1. CaPdBi2 (space group P4/nmm, #129): r²SCAN+rVV10 reflectivity at 450 nm 39 %, reflectivity at 550 nm 67 %, reflectivity at 633 nm 73 %, reflectivity at 650 nm 73 %
2. FeRh4Zn2Sn (space group P4/mmm, #123): r2SCAN Fe atomic magnetic moment μ(Fe) 3.48 μ_B, Rh atomic magnetic moment μ(Rh) 0.33 μ_B
3. Mg(ClO4)2·4H2O (space group C2/m, #12): r²SCAN+rVV10 volume 10.3 Å^3/atom [expt.: volume = 10.97 Å³/atom (348 K, diffraction)]
4. BaY2Zn6 (space group P6/mmm, #191): r2SCAN absorptive part of the interband relative permittivity at 3 eV 8.6, absorptive part of the interband relative permittivity at 5 eV 6.0